crystal & symmetry & case & method & calculated band gap E$_{g}$ [eV] & experimental value \\
\hline
Rb2ScInBr6 & R-3 & - & HSE06 hybrid DFT & 3.36 & - \\
NbSrNO$_{2}$ & P4mm & - & TPSSh & 2.64 & NbSrNO2 (alloy, I4/mcm): band gap 1.9 eV (optical absorption edge) \\
GaCuBeTe$_{3}$ & Cm & - & HSE06 hybrid DFT & 1.19 & - \\
ZnMg$_{4}$O$_{5}$ & I4/mmm & (001) biaxial strain, ε = +2.4% & r2SCANh & 4.42 & - \\
Cu$_{2}$Na$_{4}$PSb & Amm2 & - & HSE12s & 1.25 & - \\
Ir$_{3}$Ti$_{2}$Sr & P4/mmm & at the lattice parameters of LaTi$_{2}$Ir$_{3}$ & HISS & 0.00 & - \\
Ag$_{5}$Eu & F-43m & - & r2SCAN meta-GGA & 0.00 & - \\
hafnium disulfide & R-3m & - & vdW-DF3-opt1 & 0.79 & HfS2 (1T octahedral layered, P-3m1): band gap 1.96 eV \\
Li$_{2}$SOH$_{2}$ & Pmn2$_{1}$ & - & HSE06 hybrid DFT & 4.53 & - \\
CuPdTi$_{2}$ & P4/mmm & - & PBEsol+SOC & 0.00 & - \\
TlInSe$_{2}$ & R3m & - & DFT-LDA & 0.00 & TlInSe2 (I4/mcm): band gap 1.2 eV (indirect) \\
Cu$_{3}$V & I4/mmm & at the lattice parameters of VNi$_{3}$ & r2SCAN meta-GGA & 0.00 & - \\
Mg2HgZn5Se8 & P3m1 & on the lattice of Mg2HgZn5S8 & PBEsol+D3(BJ) & 1.06 & - \\
Ga$_{2}$Au$_{2}$ScY & C2/m & - & r2SCAN+D3(BJ)-ATM & 0.00 & - \\
CdMgS$_{2}$ & Pmmn & - & HSE06 hybrid DFT & 2.20 & - \\
SnCu$_{4}$SiS$_{6}$ & Cm & - & HSE06 hybrid DFT & 1.54 & Cu2Sn0.5Si0.5S3 (alloy, Cc): band gap 1.4 eV \\
AlLaSeS & Pm & - & HSE06 hybrid DFT & 1.56 & - \\
MoHf & Fd-3m & - & HISS & 0.00 & - \\
Al$_{4}$Cu & R-3m & at the lattice parameters of AgAl$_{4}$ & HSE06 hybrid DFT & 0.00 & - \\
Co$_{2}$YGe$_{2}$ & I4/mmm & (001) biaxial strain, ε = +1.5% & HSE06 hybrid DFT & 0.00 & - \\
tungsten diboride & Cmmm & - & HSE06 hybrid DFT & 0.00 & WB2 (P63/mmc): band gap 0 eV (metallic, no gap) \\
GaPV$_{2}$O$_{8}$ & C2/m & - & rVV10 & 0.00 & - \\
Zr2N2O & I4/mmm & +0.8% biaxial strain in the (001) plane & r2SCAN meta-GGA & 1.96 & - \\
Sn$_{3}$CuLa & I4mm & - & HSE06 hybrid DFT & 0.00 & - \\